DFT results

Cu (copper) by EAM (force field) -> mean atomic volume 11.8 Å³ per atom [expt.: volume = 11.81 Å³/atom (diffraction)]
B3 N2 P1 (No. 44) by PBEsol -> min. optical phonon freq. at Γ (imag. as negative) 356.6 cm^-1, Tr(κL)/3 at room temperature 186.9 W/m-K, average lattice thermal conductivity of the isotopically pure crystal at room temperature 208.9 W/m-K
Mg3PbSe4 (Pm-3m) by PET-OMAD-S (machine-learned potential) -> isotropic aggregate VS 2.455 km/s, θD from the mean sound velocity 286.1 K
In2 Na3 S6 Sc1 (No. 12) by PBEsol -> bulk elastic modulus 52 GPa
C2 Ta1 V1 (No. 160) by PET-OMat-S (machine-learned potential) -> mean atomic volume 12.8 Å³ per atom
LuRh2 Laves phase by LDA -> N(E) within ~0.2 eV of EF 0.558 states/eV per atom
Ge1 Si1 W1 (No. 107) by LDA (remark: doubtful: it includes the strain energy of another functional's geometry) -> E_form -0.18 eV atom⁻¹
NaCl-type scandium monosulfide by RPBE -> mean atomic volume 18.3 Å³ per atom [expt.: volume = 17.23 Å³/atom (diffraction)]
As1 Ga3 P2 (No. 156) by PBEsol -> bulk elastic modulus 80 GPa
ordered Ga0.5Al0.5As (No. 156), at a pressure of 4 GPa by HSE06 -> calculated electronic band gap 1.85 eV
rutile SnO2 (P42/mnm), -4.5% biaxial strain in the (001) plane by PBEsol -> mean atomic volume 11.6 Å³ per atom [expt.: unstrained SnO2 (P42/mnm): volume = 11.92 Å³/atom (diffraction)]
B1 indium(III) nitride by PBEsol -> density ρ 8.523 g/cm³, mean nearest-neighbor separation 2.324 angstrom, unit-cell edge length a 4.648 angstrom, ⟨dNN⟩ (N site, 6-fold coordination) 2.324 angstrom [expt.: InN (P63mc): density = 6.81 g/cm³ (298 K)]
KH (potassium hydride) (No. 225) by HSE06@PBE -> calculated electronic band gap 4.51 eV
ordered Mg0.5Cd0.5S (No. 115) by PET-OMAD-S (machine-learned potential) -> Tr(κL)/3 at room temperature 9.597 W/m-K, lattice thermal conductivity perpendicular to the c axis at room temperature 10.66 W/m-K, κph ∥ c at room temperature 7.480 W/m-K, average lattice thermal conductivity of the isotopically pure crystal at room temperature 9.861 W/m-K
3R-calcium digermanide by PBEsol -> bulk elastic modulus 55 GPa
As2 B1 Ga1 (No. 115), biaxial ε∥ = +2.4%, (001) plane by MS2 -> calculated electronic band gap 0.93 eV